First-principles data

The neutral oxygen vacancy (site 4 of 4) in NaLaNiWO$_6$ in P2$_1$/m, monoclinic (40-atom cell) was studied in DFT-PBEsol (remark: doubtful), where its net spin moment of the cell equals 6 μB.
A neutral Sn-on-Zn antisite (6-fold site) in Zn4SnGeO8 in C2/m (28-atom cell) was studied in DFT-PBEsol, where its computed widest gap near the Fermi level equals 0.367 eV and its computed gap between filled and empty levels equals 0.204 eV.
Within DFT-r2SCAN, zirconium on the gallium site in chalcopyrite CuGaTe$_2$ (1 in 8) is found to have a lattice constant a of 6.046 Å, a lattice constant c of 12.16 Å, a mean distance from the doped site to its 4 nearest neighbours of 2.795 Å and a change in volume per atom of 1.644 %.
La2Pd4AgSb3 in P-4m2 was studied in MGGAC, where its density of states within about 0.4 eV of the Fermi level equals 0.394 states/eV per atom.
Within optB86b-vdW, TiCu$_2$ (10$\bar{1}$0) in P6/mmm, hexagonal (14.5 Å film) (remark: doubtful: it includes the strain energy of another functional's geometry) is found to have a surface energy of 2.3 J/m2.
Within DFT-r2SCAN, neutral hydrogen in an interstitial position in Ba$_6$PdN in C2/m, monoclinic (32-atom cell) is found to have a largest shift of a host atom of 0.224 Å.
gamma-Ge3N4 in Fd-3m was studied in DFT-r2SCAN, where its lattice constant a equals 8.215 Å. Experimentally, it has a = 8.213 Å (powder, X-ray diffraction).
Sc$_2$ZrO (11$\bar{2}$0) in P6$_3$/mmc, hexagonal (7.9 Å film) was studied in DFT-PBEsol, where its work function equals 3.2 eV.
Within DFT-r2SCAN, BaSr4InAl5 in P-6m2 is found to have a density of states within about 0.4 eV of the Fermi level of 0.554 states/eV per atom.
Within DFT-HSE06, MnCuGa (10$\bar{1}$0) in P$\bar{6}$2m, hexagonal (8.1 Å film) is found to have a computed band gap of 0.0 eV.
Within DFT-HSE06, In substituting for Pd in PdTe2 in P-3m1 (1 in 9) is found to have a density of states within about 0.4 eV of the Fermi level of 0.408 states/eV per atom.
Within DFT-PBEsol, Hf$_2$Ti$_3$CN$_4$ (110) in I4mm, tetragonal (8.7 Å film) is found to have a density of states within about 0.2 eV of the Fermi level of 0.359 states/eV per atom.
The neutral chlorine vacancy in Ba$_2$NiTe$_4$O$_{10}$Cl$_2$ in P$\bar{1}$, triclinic (38-atom cell, from the pure elements) was studied in DFT-HSE06, where its formation energy equals 3.1 eV.
The (110) surface of AuGa in Pnma (7.8 Å film) was studied in DFT-r2SCAN, where its surface energy equals 0.8 J/m2.
Ac$_4$Cu$_3$AgO$_4$SeS$_3$ in Cm, monoclinic was studied in DFT-HSE06, where its computed band gap equals 2.5 eV.
Cs$_2$HgBr (001) in Cmcm, orthorhombic (5.2 Å film) was studied in DFT-r2SCAN, where its work function equals 1.7 eV.
AuCu$_4$Mg$_4$ in I4/mmm, tetragonal was studied in r2SCAN+SOC, where its density of states within about 0.4 eV of the Fermi level equals 0.297 states/eV per atom.
The (100) surface of Au5BiS4 in P-1 (12.1 Å film) was studied in DFT-PBEsol, where its electron affinity equals 4.7 eV.
MgPbSnSe$_3$ (11$\bar{2}$0) in P3m1, trigonal (6.2 Å film) was studied in DFT-PBEsol, where its electron affinity equals 4.2 eV.
The neutral nitrogen vacancy (site 2 of 2) in Ti$_5$FeN$_6$ in C2/m, monoclinic (36-atom cell, from the pure elements) was studied in r2SCAN+rVV10 (remark: not the ground state), where its formation energy equals 2.8 eV.
ordered ZnSe$_{0.25}$S$_{0.75}$ in Cm, monoclinic was studied in DFT-r2SCAN, where its volume equals 20 Å³/atom.
Within HISS, RhCu$_3$Ga$_3$ (0001) in P6$_3$/m, hexagonal (8.2 Å film) is found to have a density of states within about 0.2 eV of the Fermi level of 0.233 states/eV per atom.
MnFe$_2$Ni$_2$ in P4/mmm, tetragonal was studied in DFT-r2SCAN, where its density of states within about 0.2 eV of the Fermi level equals 0.624 states/eV per atom, its spin polarisation near the Fermi level equals -52.33 % and its largest spin moment on one atom equals 3.680 μB.
Fe$_4$Pd$_4$Ni (110) in I4/mmm, tetragonal (11.4 Å film) was studied in DFT-PBEsol, where its magnetic moment equals 1.6 μB/atom.
Within DFT-r2SCAN, ordered AuIn$_{0.5}$Al$_{0.5}$Te$_2$ in I$\bar{4}$2m, tetragonal is found to have a volume of 32 Å³/atom.
A neutral aluminum-on-indium antisite defect in ordered In$_{0.5}$Al$_{0.5}$BN$_2$ in Pm, monoclinic (32-atom cell) was studied in DFT-HSE06, where its computed widest gap near the Fermi level equals 3.933 eV and its computed gap between filled and empty levels equals 3.933 eV.
Within r2SCAN+rVV10, Li$_2$ZrF$_6$ (10$\bar{1}$1) in P$\bar{3}$1m, trigonal (12.6 Å film) is found to have an electron affinity of 3.2 eV.
Within DFT-r2SCAN, Ga$_3$Al$_3$P$_4$As$_2$ in Cm, monoclinic is found to have a lattice constant a of 14.53 Å, a lattice constant b of 3.903 Å and a lattice constant c of 9.324 Å.
The (110) surface of RuH in Fm-3m (9.8 Å film) was studied in DFT-PBEsol, where its density of states within about 0.2 eV of the Fermi level equals 0.749 states/eV per atom.
The (001) surface of CaNi4Ge6 in I-42m (13.1 Å film) was studied in DFT-HSE06, where its work function equals 4.4 eV.
Zr$_2$N$_2$Se (10$\bar{1}$1) in P6$_3$/mmc, hexagonal (12.2 Å film) was studied in DFT-HSE06, where its computed smallest direct gap equals 1.893 eV.
V substituting for Ta (site 2 of 3) in TiTa5Al2C4 in P-3m1 (1 in 20) was studied in DFT-HSE06, where its substitution energy equals 0.3 eV.